First-principles data

| crystal | space group | case | functional | remark | result | measured |
|---|---|---|---|---|---|---|
| trigonal PbZnS₂ | No. 156 | - | LDA | doubtful: it includes the strain energy of another functional's geometry | ΔEf -0.57 eV per atom | - |
| tetragonal TiNbCuRuAl₄ | No. 115 | [100] axis strained uniaxially by -1.5% | PET-OMAD-S (machine-learned potential) | - | volume 14.7 Å^3/atom | - |
| rhombohedral AgIn | No. 166 | - | PBEsol | - | ΔEf 0.01 eV per atom | - |
| indium nitride | - | [0001] axis strained uniaxially by +1.6% | GFN1-xTB (tight binding) | - | volume 17.5 Å^3/atom | unstrained InN (P63mc): volume 15.39 Å³/atom (diffraction) |
| hexagonal Pt₆GeSi₂ | No. 174 | - | PBE | doubtful: it includes the strain energy of another functional's geometry | ΔEf -0.52 eV per atom | - |
| Li2MnV3O8 | R3m | - | PET-OMat-S (machine-learned potential) | - | elastic tensor component C44 29.25 GPa; Poisson's ratio νH in the Hill approximation 0.365; polycrystalline longitudinal elastic wave velocity vl 6.425 km/s; polycrystalline shear wave velocity 2.959 km/s; Debye temperature (elastic) 448.6 K | - |
| orthorhombic ZnInAlO₄ | No. 74 | [010] axis strained uniaxially by -4.5% | r2SCAN | - | conduction-band effective mass 0.29 mₑ | - |
| rhombohedral Hf₃V₂CN₄ | No. 160 | - | PET-OMat-S (machine-learned potential) | - | modulus of rigidity (Hill average) 138.2 GPa; E_VRH 346.7 GPa; elastic tensor component C11 410.9 GPa; elastic tensor component C12 149.3 GPa; elastic tensor component C13 148.9 GPa; elastic tensor component C33 404.1 GPa | - |
| trigonal HgGeBi₂ | No. 156 | - | PET-MAD-S 1.6 (machine-learned potential) | - | lowest ω_opt(Γ) (< 0 if imaginary) 25.12 cm^-1 | - |
| Hf2TiVO8 | Cm | -2.25% uniaxial strain along [001], other dimensions held | r2SCAN | doubtful | conduction-band effective mass 4.83 mₑ | - |
| tetragonal PbSn₄Te₅ | No. 139 | [100] axis strained uniaxially by +2% | rSCAN | - | energy difference ΔE with respect to the unstrained lattice 2.308 meV per atom; uniaxial stress (+ tensile, − compressive) 1.102 GPa | - |
| orthorhombic In₂AlP₂As | No. 44 | - | LDA | - | ΔEf -0.34 eV per atom | - |